| crystal | symmetry | case | theory | remark | computed electronic band gap [eV] | measured |
|---|---|---|---|---|---|---|
| CaAg2GeO4 | I-42m | +2.4% uniaxial strain along [100] | GGA-PBEsol | - | 0.29 | - |
| titanium oxide TiO2 | P3121 | - | HSE06 | - | 5.06 | TiO2 (anatase, I41/amd): band gap 3.2 eV (bulk value) |
| ZnSnO3 | R32 | at 7.5 GPa | HSE06@PBE | - | 3.23 | ZnSnO3 (phase not stated): band gap 3.5 eV (1e+20 carriers per cm³) |
| chromium tin fluoride CrSnF6 | R-3 | on the lattice of CuSnF6 | LDA | - | 0.00 | - |
| MoSSe | P-3m1 | +1.5% uniaxial strain along [0001] | GW (G0W0 from LDA) | doubtful | 1.18 | MoSSe (P3m1): optical gap 1.68 eV (film, 1 layer, photoluminescence) |
| GeSi7 | P-4m2 | - | GW (G0W0 from PBE) | - | 1.00 | - |
| Hf2P | P-62m | - | RPBE | - | 0.00 | - |
| 2H-SnS2 | - | -2.4% biaxial strain in the (0001) plane | GW (G0W0 from PBE) | - | 2.17 | unstrained SnS2 (hexagonal, P-3m1): band gap 2.3 eV |
| intermetallic Ag2CuSn | Pmn21 | at 15 GPa | GGA-PBEsol | - | 0.00 | - |
| hafnium zirconium tin selenide HfZrSnSe6 | P3m1 | - | PBE0@PBE | - | 1.61 | - |
| hafnium tungsten oxide HfWO5 | Pmn21 | at 16 GPa | HSE06@PBE | - | 2.33 | - |
| AuSbW2O8 | P2 | - | RPBE | - | 1.19 | - |